Crystal & Space group & System & expt. & Method & Remark & Result \\
\hline
In4AlP5 & R3m & - & Al0.2In0.8P (P63mc): band gap = 1.8 eV (nanostructure, 300 K, broad cathodoluminescence peak assigned to the shell) & HSE06 hybrid DFT & - & computed minimum direct energy gap 1.725 eV \\
Li2CsCl3 & Immm, orthorhombic & fixed Li2TlCl3 cell & - & DFT-LDA & - & computed minimum direct energy gap 5.198 eV \\
chalcopyrite zinc germanium arsenide & - & +3.6% (110) biaxial strain, out-of-plane dimension fixed & unstrained ZnGeAs2 (I-42d): band gap = 1.16 eV (thermal gap, extrapolated to 0 K, conductivity) & LC-ωPBE & - & computed minimum direct energy gap 5.050 eV; strain energy per atom 35.03 meV per atom; average in-plane stress (tensile positive) 6.735 GPa \\
P2OSeS & P1, triclinic & fixed As2OSeS cell & - & r2SCAN meta-GGA & doubtful: the cells may differ in a second way, such as a distortion that only some of them made, so their differences needn't come from the stated change & computed minimum direct energy gap 1.741 eV \\
BaHfN2 & I-42d, tetragonal & - & BaHfN2 (P4/nmm): smallest direct gap = 2.18 eV (298 K, diffuse reflectance) & HSE06 hybrid DFT & - & computed minimum direct energy gap 3.100 eV \\
TlLiCd3O4 & Cm & on the lattice of CsLiCd3O4 & - & mBJ & - & computed minimum direct energy gap 2.256 eV \\
ZnGa2SeSTe2 & P1 & -3% biaxial strain in the (100) plane & - & HSE06 hybrid DFT & - & computed minimum direct energy gap 2.184 eV \\
tetradymite-type Bi2Te2Se & R-3m, rhombohedral & +3% strain along [1-100], no Poisson relaxation & unstrained Bi2Te2Se (R-3m): band gap = 0.3 eV & GW (G₀W₀@r²SCAN) & - & computed minimum direct energy gap 0.600 eV \\
zinc silicon nitride & R3m, rhombohedral & under biaxial strain of -0.5% in the (10-10) plane & - & rev-vdW-DF2 & - & computed minimum direct energy gap 0.664 eV \\
zinc blende indium phosphide & F-43m, cubic & - & band gap = 1.35 eV (sphalerite, at Γ) & HSE06 hybrid DFT & - & computed minimum direct energy gap 1.392 eV \\
4H-silicon carbide & - & +1% (10-10) biaxial strain, out-of-plane dimension fixed & unstrained SiC (3C, F-43m): smallest direct gap = 6.0 eV (298 K) & HSE06 hybrid DFT & - & computed minimum direct energy gap 4.351 eV \\
Ba2ZnO3 & Immm, orthorhombic & fixed Sr2ZnO3 cell & - & HSE12s & - & computed minimum direct energy gap 1.889 eV \\
Mg2V2O7 & P-1 & -2% biaxial strain in the (010) plane & - & HSE06 hybrid DFT & - & computed minimum direct energy gap 4.318 eV \\
rutile germania & P4_2/mnm, tetragonal & +2% strain along [001], no Poisson relaxation & unstrained GeO2 (rutile, P42/mnm): band gap = 4.6 eV & GW (G₀W₀@HSE06) & - & computed minimum direct energy gap 4.295 eV \\
barium oxide & P4_2/mnm, tetragonal & - & BaO (NaCl type, Fm-3m): smallest direct gap = 3.98 eV (single crystal, 2 K, direct gap at X point) & DFT (PBEsol) & - & computed minimum direct energy gap 1.850 eV \\
gallium niobate & I-4, tetragonal & +2% strain applied along the [110] axis & - & WC & - & computed minimum direct energy gap 4.990 eV \\
Ba2AlBiO6 & Fm-3m, cubic & - & - & r²SCAN0 & - & computed minimum direct energy gap 2.534 eV \\
HfPbO4 & I-4m2 & - & - & r2SCAN meta-GGA & - & computed minimum direct energy gap 2.170 eV \\
NaLi2Zr3Rh3Sn3 & Imm2, orthorhombic & at a pressure of 9 GPa & - & AK13 & - & computed minimum direct energy gap 1.577 eV \\
Mg4GeSe5 & I4/m, tetragonal & - & - & DFT (PBEsol) & - & computed minimum direct energy gap 1.317 eV \\
Rb2InLuS4 & P2/m, monoclinic & fixed Rb2InScS4 cell & - & SCAN & - & computed minimum direct energy gap 2.096 eV \\
CsYIn2I4Br2 & P1 & +2% uniaxial strain along [001], other dimensions held & - & GW (G₀W₀@r²SCAN) & - & computed minimum direct energy gap 4.122 eV \\
gallium trichloride & P-1, triclinic & at a pressure of 3 GPa & - & GW (G₀W₀@r²SCAN) & - & computed minimum direct energy gap 6.471 eV \\
ordered MgS0.5Te0.5 & R3m, rhombohedral & - & - & B3LYP & - & computed minimum direct energy gap 2.787 eV \\
Cu2GeS2Se & Imm2 & -1% biaxial strain in the (001) plane & - & HSE06 hybrid DFT & - & computed minimum direct energy gap 0.806 eV; strain energy per atom 1.155 meV per atom; average in-plane stress (tensile positive) -0.943 GPa \\
wurtzite gallium nitride & P6_3mc, hexagonal & sheared by +4.5% between the [1-100] and [11-20] axes & unstrained GaN (2H, P63mc): band gap = 3.4 eV & HISS & - & computed minimum direct energy gap 4.087 eV; strain energy per atom 9.001 meV per atom; shear stress component 5.747 GPa \\
ordered Sr0.5Ca0.5S & R-3m, rhombohedral & - & - & HSE06 hybrid DFT & - & computed minimum direct energy gap 4.111 eV \\
ordered In0.5Al0.5N & R-3m, rhombohedral & under biaxial strain of +1.2% in the (0001) plane & In0.5Al0.5N (alloy, wurtzite, P63mc): optical gap = 2.56 eV (film, sputtered on sapphire, degenerate n-type 10^20-10^21 cm-3, Burstein-Moss shifted) & HSE06 hybrid DFT & - & computed minimum direct energy gap 3.373 eV \\
CsHO & Cmc21 & - & - & GW (G₀W₀@HSE06) & - & computed minimum direct energy gap 6.585 eV \\
α-bismuth ferrite & - & -1.5% strain along [0001], no Poisson relaxation & - & TM & doubtful: the cell isn't fully relaxed & computed minimum direct energy gap 0.652 eV \\
ZrPbO4 & Cmmm, orthorhombic & - & - & vdW-DF-cx & - & computed minimum direct energy gap 0.444 eV \\
SrSnS2 & P2_1/m, monoclinic & - & - & WC & - & computed minimum direct energy gap 0.597 eV \\